DFT results

According to r2SCAN+rVV10, Ag2ErDyTe4 in Cmm2 has a volume of 28.8 Å³ per atom. According to DFT (r2SCAN), GaAuCa in Pnma has a volume of 21.2 Å³ per atom. Experiment gives it a volume of 21.31 Å³/atom (diffraction). At the r2SCAN+rVV10 level, trigonal Se in P3_121 shows a volume of 26.9 Å³ per atom. When Se (P3121) is measured, the volume is 27.26 Å³/atom (diffraction). At the r2SCAN+rVV10 level, HgCuAgI4 in P222 shows a volume of 34.6 Å³ per atom. According to DFT (r2SCAN), Er4Ir7Ge6 in Im-3m has a volume of 16.9 Å³ per atom. At the r2SCAN+U+rVV10 level, MnNaBr4 in C2/c shows a volume of 27.8 Å³ per atom. According to DFT (r2SCAN), LiLuSe2 in R-3m has a volume of 22.2 Å³ per atom. According to DFT (r2SCAN), Fe4Nb3B7 in Cmcm has a volume of 9.4 Å³ per atom. According to DFT (r2SCAN), NdGeSi in Imma has a volume of 21.9 Å³ per atom. At the r2SCAN+U+rVV10 level, Fe2LiI2Br6 in P-1 shows a volume of 34.0 Å³ per atom. At the DFT (r2SCAN) level, VIn3Mg2S8 in R-3m shows a volume of 21.7 Å³ per atom. According to DFT (r2SCAN), Ga5TiSc4 in P4/mmm has a volume of 18.1 Å³ per atom. At the DFT (r2SCAN) level, Sn2IrNiSr in I-4m2 shows a volume of 22.2 Å³ per atom. At the DFT (r2SCAN) level, Al4Au3AgSr2 in P-4m2 shows a volume of 21.3 Å³ per atom. At the DFT (r2SCAN) level, NiLaSi in P6_3/mmc shows a volume of 20.6 Å³ per atom. According to DFT (r2SCAN), Y10Sn3As3 in P-62m has a volume of 26.4 Å³ per atom. According to DFT (r2SCAN), Ag3Ca2 in R-3m has a volume of 25.4 Å³ per atom. At the r2SCAN+rVV10 level, CuRb2Cl4 in P4/mmm shows a volume of 31.6 Å³ per atom. In experiments on CuRb2Cl4 (Cmce), the volume is 28.70 Å³/atom (diffraction). According to DFT (r2SCAN), Y2MnNi2 in Immm has a volume of 18.9 Å³ per atom. According to DFT (r2SCAN), ZrCu2TlF8 in C2/m has a volume of 16.1 Å³ per atom. At the r2SCAN+rVV10 level, AlBa3Sb3 in Cmce shows a volume of 38.5 Å³ per atom. At the DFT (r2SCAN) level, Rh4Y3Ca in P4/mmm shows a volume of 19.8 Å³ per atom. According to DFT (r2SCAN), KCsSiO3 in P-1 has a volume of 18.8 Å³ per atom. According to DFT (r2SCAN), WTi2B6 in P6/mmm has a volume of 8.5 Å³ per atom.